Computed values

r2SCAN+rVV10 predicts that HfNbO8TiW (Pm, #6) has a density of states within about 0.4 eV of the Fermi level of 0.407 states/eV per atom.

HSE predicts that InN3ScY (Pmmm, #47) (remark: doubtful: it includes the strain energy of another functional's geometry) has an energy of mixing from Sc2InN3 and Y2InN3 in the Pmmm structure of 20.51 meV/atom.

GGA-PBEsol gives a neutral Te self-interstitial (Te_i) in NbTe6V2 (C2/m, #12) (27 atoms per supercell) a largest shift of a host atom of 2.994 Å.

HSE predicts that SSeW (C2/m, #12) has a calculated widest gap near the Fermi level of 1.547 eV and a calculated gap between filled and empty levels of 1.547 eV. When SSeW (P3m1) is measured, the optical gap is 1.9 eV (film, 1 layer, 0 K, photoluminescence).

GGA-PBE gives a Cu-on-Mg substitution (CuMg) (11-fold site) in AuMg3 (P63/mmc, #194) (doped at 1 in 24, biaxially strained by -0.8% in the (0001) plane) a lattice constant a of 4.669 Å, a lattice constant c of 8.539 Å, a mean distance from the doped site to its 11 nearest neighbours of 2.852 Å and a change in volume per atom of -0.425 %.

r²SCAN predicts that a Sr-on-La substitution (SrLa) (6-fold site) in Ag4La3Sn4 (C2/m, #12) (substituted fraction x = 1/9) (remark: doubtful: it includes the strain energy of another functional's geometry) has a substitution energy of 0.63 eV.

GGA-PBEsol gives H substituting for O (site 1 of 3) in Ta2O5 (Cmmm) (1 in 20) a lattice constant a of 3.836 Å, a lattice constant b of 12.99 Å, a lattice constant c of 3.860 Å, a mean distance from the doped site to its 2 nearest neighbours of 1.967 Å and a change in volume per atom of -0.539 %.

HSE03 predicts that a two-dimensional crystal of GeS2Sb2Te2 (R3m, #160) (2 monolayers) (remark: doubtful) has a calculated smallest direct gap of 0.692 eV.